Computed values

formula & symmetry & system & method & result & measured \\
\hline
WC-type NbN & P-6m2 & - & SevenNet-l3i5 (machine-learned potential) & lowest optical phonon at the zone centre (negative if imaginary) 434.0 cm⁻¹ & - \\
L12 Cu₃Pt & - & uniaxial [001] strain of -1.2% & r2SCAN meta-GGA & density of states within about 0.2 eV of the Fermi level 0.407 states/eV per atom; mean Fermi velocity 5.601 10⁵ m/s; Drude plasma energy (mean over directions) 6.838 eV; Drude plasma energy (in the basal plane) 6.799 eV; Drude plasma energy (along c) 6.915 eV; resistivity times mean free path, ρλ (mean over directions) 8.621 10⁻¹⁶ Ω m² & - \\
ordered Ga₀.₅Al₀.₅Sb & P4̄m2 & - & vdW-DF-cx & computed band gap 0.47 eV & - \\
Al₃S₂ & R32 & - & DFT (PBE) & energy of formation -0.12 eV per atom & - \\
C₃HfTi₂ & I4/mmm & - & r2SCAN meta-GGA & lowest optical phonon at the zone centre (negative if imaginary) 180.5 cm⁻¹ & - \\
wurtzite GaN & P63mc & at 9 GPa & DFT (PBEsol) & bulk modulus 228 GPa & GaN (wurtzite, P63mc) at ambient pressure: bulk modulus = 210 GPa (300 K, adiabatic, from the measured elastic constants) \\
w-BN & P63mc & at 3 GPa & non-SCC DFTB (tight binding) & volume 6.3 Å³ per atom & BN (F-43m) at ambient pressure: volume = 5.91 Å³/atom (diffraction) \\
rutile-type O₂Os & - & 7.5 GPa & DFT (PBE) & density of states within about 0.2 eV of the Fermi level 0.466 states/eV per atom & - \\
Pd & Fm-3m & - & r2SCAN meta-GGA & volume 15.0 Å³ per atom & volume = 14.75 Å³/atom (diffraction) \\
rhombohedral AlF₃ & - & 5 GPa & DFT (PBEsol) & volume 9.9 Å³ per atom & AlF3 (R-3c) at ambient pressure: volume = 10.90 Å³/atom (diffraction) \\
B3 OZn & - & 12 GPa & CHGNet 0.3.0 (machine-learned potential) & volume 11.5 Å³ per atom & OZn (P63mc) at ambient pressure: volume = 11.90 Å³/atom (293 K, diffraction) \\
C₂SiTi & R3m & (0001)-plane biaxial strain: -1% & WC & computed smallest direct gap 1.334 eV & - \\